Calculations on trigonal platinum disulfide (P-3m1, #164) with GFN1-xTB (tight binding) (remark: without LO-TO splitting) yield a highest optical phonon frequency at Γ of 263 cm-1. In the lab, PtS2 (P-3m1) shows a highest zone-centre phonon of 343 cm⁻¹ (film, Raman).

With DFT-PBEsol, we obtain for monoclinic NiIrMn2 (C2/m, #12) a V/N of 11.9 Å³/atom.

Calculations on hexagonal cadmium sulfide (P63mc, #186) (on the lattice of CdSe) with revPBE+D3(BJ) yield a Voigt–Reuss–Hill shear modulus of 17.13 GPa, a VRH Young's modulus of 43.38 GPa, a c11 of 55.25 GPa, a c12 of 21.53 GPa and a c13 of 15.69 GPa. In experiments on unstrained CdS (P63mc), the Young's modulus is 45 GPa and the C11 is 90.7 GPa. In experiments on unstrained CdS (hexagonal (6mm), P63mc), the C12 is 52.1 GPa (single crystal). In experiments on unstrained CdS (hexagonal, P63mc), the shear modulus is 15 GPa (polycrystal, 293 K) and the C13 is 47.9 GPa (single crystal, 293 K, ultrasonic).

Calculations on an isolated sheet of SnHfSe2Te2 (+4% uniaxial strain in its plane, at right angles to a shortest lattice vector) with DFT-PBEsol (remark: doubtful) yield a WF of 5.62 eV.

With r²SCAN+D3(BJ), we obtain for Au2HgSiTe4 (I-42m) (remark: doubtful: it includes the strain energy of another functional's geometry) an enthalpy of formation of -0.06 eV atom⁻¹.

Calculations on RuIr2Co (C2/m) (-1.6% biaxial strain in the (001) plane) with WC yield a magnetization M of 0.27 Bohr magnetons per atom.

With rVV10, we obtain for trigonal Co2Fe (P-3m1, #164) a V/N of 11.3 Å³/atom.

Calculations on rhombohedral GaIn2Li4As (R-3m, #166) (-0.8% uniaxial strain along [11-20]) with DFT-PBEsol yield a unit-cell parameter a of 4.602 Å, a c lattice constant of 22.67 Å, a mass per unit volume of 4.851 g/cm³, a mean NN distance of 2.728 Å, a distance from arsenic to the closest atom in its first coordination shell of 2.673 Å and a first-shell As bond distance (max.) of 2.781 Å.

With DFT-PBE, we obtain for cubic perovskite lead metastannate (remark: without LO-TO splitting) a highest optical phonon frequency at Γ of 636 cm-1.

With PBE0@PBE, we obtain for fluorite zirconia a calculated band gap of 6.03 eV. Experiment gives it a band gap of 5.8 eV (cubic fluorite, indirect).

Calculations on a sheet of ZrSSe (+1.5% biaxial strain in its plane) with optB88-vdW yield an orientationally averaged effective hole mass (harmonic average) of 0.217 mₑ, an elastic strain energy of 4.939 meV per atom and an avg. in-plane σ_2D (tension > 0) of 1.265 N/m.

With DFT-PBEsol, we obtain for trigonal Al2YN3 (P3m1, #156) a static k value of 11.6.

With DFT (r2SCAN), we obtain for HfTaC2 (P4/mmm) an enthalpy of formation of -0.97 eV atom⁻¹.

With PET-OMat-S (machine-learned potential), we obtain for orthorhombic AlGa2Sb3 (Imm2, #44) a bulk modulus K of 47 GPa.

Calculations on monoclinic Ga3In3S2Se4 (Cm, #8) (-3% uniaxial strain along [100]) with r²SCAN+D3(BJ) yield a first-shell Se bond distance (max.) of 2.630 Å and an average transverse strain of 0.415 %.

With DFT-PBE, we obtain for tetragonal Ta2Se8I (I422, #97) (-0.8% biaxial strain in the (001) plane) a strain perpendicular to the (001) plane of 0.084 %.

Calculations on VWO5 (I4mm) with PET-OMat-S (machine-learned potential) yield a V/N of 17.5 Å³/atom.

Calculations on hexagonal ordered InSe0.5S0.5 (P-6m2, #187) with PBE+D3(BJ) (remark: doubtful) yield a mass per unit volume of 5.066 g/cm³ and a c lattice constant of 16.48 Å.

Calculations on Sn2Si3Ge5 (I-4m2) with rSCAN yield an enthalpy of formation of 0.08 eV atom⁻¹.

With GW (G₀W₀@PBE), we obtain for trigonal ZnMg2O3 (P-3m1, #164) (+1.5% biaxial strain in the (0001) plane) a calculated lowest direct bandgap of 4.982 eV.

With rev-vdW-DF2, we obtain for tetragonal HgSWO6 (P-421m, #113) a V/N of 13.9 Å³/atom.

Calculations on orthorhombic Ni3Ru7 (Amm2, #38) (+0.8% biaxial strain in the (100) plane) with DFT-PBE yield a unit-cell parameter a of 4.229 Å, a unit-cell parameter b of 2.712 Å, a c lattice constant of 22.92 Å, a mass per unit volume of 11.16 g/cm³, a mean NN distance of 2.593 Å and a distance from nickel to the closest atom in its first coordination shell of 2.532 Å.

Calculations on trigonal WSnS2Se2 (P3m1, #156) with r²SCAN+rVV10 (remark: without LO-TO splitting) yield a highest optical phonon frequency at Γ of 365 cm-1.

With PET-OMat-S (machine-learned potential), we obtain for KMnSb (P4/nmm) a Voigt–Reuss–Hill shear modulus of 13.05 GPa, a VRH Young's modulus of 33.05 GPa, a Voigt-Reuss-Hill Poisson ratio ν_VRH of 0.266, a polycrystalline longitudinal sound velocity of 3.254 km/s, a shear sound speed (polycrystalline) of 1.838 km/s and a Debye temperature (elastic) of 193.9 K.

Calculations on monoclinic GeSiN2O (Cc, #9) with DFT-PBEsol yield a unit-cell parameter a of 9.148 Å, a unit-cell parameter b of 5.646 Å, a c lattice constant of 4.991 Å, a mass per unit volume of 3.729 g/cm³, a mean NN distance of 1.699 Å and an interaxial angle β in the conventional cell of 90.69 °.

With DFT-PBEsol, we obtain for cubic barium hydride fluoride (F-43m, #216) a Voigt-Reuss-Hill Poisson ratio ν_VRH of 0.281, a polycrystalline longitudinal sound velocity of 4.192 km/s, a shear sound speed (polycrystalline) of 2.315 km/s and a Debye temperature (elastic) of 283.3 K.

Calculations on LiNbO3-type lithium tantalate (-2.4% biaxial strain in the (0001) plane) with DFT-PBE yield a V/N of 10.5 Å³/atom. In the lab, unstrained LiTaO3 (R3c) shows a volume of 10.57 Å³/atom (293 K, diffraction).

Calculations on rhombohedral ZnMnTe2 (R-3m, #166) (+2.4% uniaxial strain along [0001]) with DFT-PBE yield a density of electronic states g(E) within roughly 0.2 eV on either side of the Fermi level of 0.494 states/eV per atom, a Fermi-surface average of v_F of 4.984 10⁵ m/s, a spin polarisation near the Fermi level of 1.20 % and a maximum local spin moment of 3.631 μB.

Calculations on Fe4Co3Pd (P4/mmm) with EAM (force field) (remark: doubtful: it relaxed to a cell whose proportions differ from the given one's by over 8%; without LO-TO splitting) yield a highest optical phonon frequency at Γ of 312 cm-1.

Calculations on hexagonal ordered W0.75Mo0.25S2 (P-6m2, #187) with rev-vdW-DF2 yield a unit-cell parameter a of 3.169 Å, a c lattice constant of 24.76 Å, a mass per unit volume of 6.970 g/cm³ and a mean NN distance of 2.415 Å.

Calculations on L21 AlFe2Nb with PET-OMat-S (machine-learned potential) yield a V/N of 13.0 Å³/atom.

Calculations on TaVMoC2 (R3m) (+1.5% uniaxial strain along [1-100]) with DFT-PBE yield a V/N of 11.7 Å³/atom.